Calculated properties

## LaIBr<sub>2</sub> (P2<sub>1</sub>/m, #11)
r2SCAN+rVV10 results
remark: without LO-TO splitting
highest zone-center phonon: 153 cm⁻¹

## LiGeSb (F-43m, #216)
DFT (LDA) results
formation energy: -0.14 eV per atom

## Al<sub>3</sub>Ga<sub>3</sub>Pb<sub>4</sub>O<sub>13</sub> (P-43n, #218)
a learned potential, on a structure that the potential relaxed and DFT didn't results
volume by a learned potential, on a structure that it relaxed and DFT didn't: 16.60 Å³ per atom
formation energy by a learned potential, on a structure that it relaxed and DFT didn't: -2.177 eV per atom
energy above rivals by a learned potential, on a structure that it relaxed and DFT didn't: 99 meV per atom

## ThLuO<sub>3</sub>Cl (P4/nmm, #129)
optB86b-vdW results
volume: 15.8 Å³ per atom

## In<sub>5</sub>CoLa (P4/mmm, #123)
DFT-r2SCAN results
density: 7.81 g/cm³
energy above competing phases: 15 meV/atom
cohesive energy: 3.28 eV/atom

## InMg<sub>2</sub>KP (P4/nmm, #129)
r2SCAN+rVV10 results
magnetic moment: 0.00 μB per atom

## ZnBiTe (R-3m, #166)
r2SCAN+D4 results
volume: 32.0 Å³ per atom

## CuY<sub>2</sub>RbS<sub>4</sub> (Cmcm, #63)
r2SCAN+rVV10 results
magnetic moment: 0.00 μB per atom

## Li<sub>5</sub>H<sub>3</sub> (P-3m1, #164)
DFT-r2SCAN results
least plasma energy over polarisations: 0.63 eV
share of sunlight that a flat surface absorbs: 34 %
plasmonic quality −ε1/ε2 at 633 nm: 8.92
reflectance at 633 nm: 92 %
transmittance of daylight through a film 10 nm thick: 96 %

## GaH2Br5 (P1)
HSE06 with spin-orbit coupling results
Rashba coefficient of the valence edge in HSE06: 0.09 eV Å
overall share of the conduction edge's spins on one axis in HSE06: 95 %
excess of the least direct gap over the band gap with spin-orbit coupling in HSE06: 0.00 eV
overall share of the valence edge's spins on one axis in HSE06: 65 %
valley splitting of the valence edge in HSE06: 0.000 meV

## rock-salt CsCl
DFT-HSE06 results
calculated band gap: 6.25 eV
experiment: CsCl (Pm-3m): band gap 8.3 eV

## AlCuGe<sub>2</sub>As<sub>4</sub> (I-4, #82)
r2SCAN+rVV10 results
remark: without LO-TO splitting
highest zone-center phonon: 366 cm⁻¹

## Hg3In4 (I-43d)
a learned potential, quasi-harmonic to first order, on a structure that the potential relaxed and DFT didn't results
mean linear thermal expansion at 300 K by a learned potential: 28.5 10⁻⁶/K
mean Grüneisen parameter at 300 K by a learned potential: 2.28
thermal pressure coefficient at 300 K by a learned potential: 3.75 MPa/K
thermal expansion along a at 300 K by a learned potential: 28.5 10⁻⁶/K
thermal expansion along b at 300 K by a learned potential: 28.5 10⁻⁶/K
thermal expansion along c at 300 K by a learned potential: 28.5 10⁻⁶/K

## VNbO<sub>5</sub> (Cmcm, #63)
DFT-r2SCAN results
volume: 16.8 Å³ per atom

## RbPdNbS3 (Cmcm, no. 63)
DFT-r2SCAN results
calculated band gap: 0.00 eV

## ZnAuVO4 (I-4, no. 82)
DFT-r2SCAN results
formation energy: -1.58 eV per atom

## Zn8Al (R-3m)
DFT-r2SCAN results
density: 6.97 g/cm³
energy above competing phases: 20 meV/atom
cohesive energy: 1.69 eV/atom
states at Fermi level: 0.21 per eV per atom

## Ca3Y5Cu2Zn2 (P4/mmm)
DFT-r2SCAN results
formation energy: -0.15 eV per atom

## SrTl<sub>2</sub>O<sub>2</sub> (P-3m1, #164)
DFT-r2SCAN results
electronic permittivity: 6.10
lowest optical vibration at Γ: 32 cm⁻¹
highest vibration at Γ, with the longitudinal shift: 442 cm⁻¹

## InTlI<sub>2</sub> (R-3m, #166)
r2SCAN+rVV10 results
magnetic moment: 0.00 μB per atom

## V<sub>2</sub>PbO<sub>6</sub> (C2/m, #12)
r2SCAN+rVV10 results
density: 6.13 g/cm³
energy above competing phases: 65 meV/atom
cohesive energy: 5.62 eV/atom
experiment: V2PbO6 (Pnma): density 5.88 g/cm³

## Heusler Ga<sub>2</sub>IrLi
DFT-PBEsol results
phonon-limited resistivity at 300 K: 16.9 μΩ cm

## double perovskite Ca2ScTaO6
DFT-r2SCAN results
volume: 12.2 Å³ per atom

## Ti2CSb (P63/mmc)
DFT-r2SCAN results
formation energy: -0.77 eV per atom